bulk Janus 3R-MoSSe, uniaxially strained by +1% along [11-20] by SevenNet-l3i5+D3(BJ) (machine-learned potential) (remark: without LO-TO splitting) -> ω_max(Γ) 415 1/cm; vs experimental value: MoSSe (P3m1): highest zone-centre phonon = 442 cm⁻¹ (film, 1 layer, 10 K, Raman)